Calculated properties

formula  symmetry  case  theory  volume [Å³ per atom]  experiment
K2O  R-3m  -  MACE-MPA-0+D3(BJ) (machine-learned potential)  22.3  K2O (Fm-3m): volume 22.22 Å³/atom (diffraction)
ScNiBi2  P4/nmm  at 1.5 GPa  r2SCAN  21.9  -